Calculated properties

formula, symmetry, case, functional, remark, result, expt.
GaSF, R3m, under 4 GPa pressure, CHGNet 0.3.0+D3(BJ) (machine-learned potential), -, atomic volume 17.6 Å³ per atom, -
Al3AgTi2, Cmmm, -, EAM (force field), doubtful: it relaxed to a cell whose proportions differ from the given one's by over 8%, bulk modulus B0 68 GPa, -
PbSn3O6, R3, -, SevenNet-0 (machine-learned potential), -, E_form -1.26 eV per atom, -
LaRuIrB2, I-4m2, -, HSE12s, -, bulk modulus B0 136 GPa, -
FeAs2, I4/mcm, -, HISS, -, atomic volume 13.4 Å³ per atom, FeAs2 (Pnnm): volume 15.23 Å³/atom (diffraction)
Sn8CoMn3, P422, -, r²SCAN, without LO-TO splitting, highest optical phonon frequency at Γ 208 cm^-1, -
Zr3LuN4, Pm-3m, -, r²SCAN, without LO-TO splitting, highest optical phonon frequency at Γ 525 cm^-1, -
RhPrSi, P4/nmm, -, HSE06, -, computed band gap Eg 0.00 eV, -
PbO2, Pnnm, under 4.5 GPa pressure, LDA, -, atomic volume 12.8 Å³ per atom, PbO2 (P42/mnm) at ambient pressure: volume 13.87 Å³/atom (diffraction)
TlF, P4/nmm, -, DD-PBE0+SOC, -, computed band gap Eg 3.96 eV, -
ScPS2Se2, C2, -, N12, -, computed direct band gap 1.002 eV, -
CaB2S4, Cccm, -, LDA, -, E_form -1.12 eV per atom, -
In2AlSb3, Cm, -, r²SCANh+SOC, -, computed band gap Eg 0.82 eV, -
Al3Zn2NiY3, P-62m, -, HSEsol, -, computed band gap Eg 0.00 eV, -
LaPdIn3, I4mm, -, HSE06, -, computed band gap Eg 0.00 eV, -
SrAgI2Br, C2, -, PBEsol+D3(BJ), -, mh* (harmonic average over directions) 1.601 m₀, -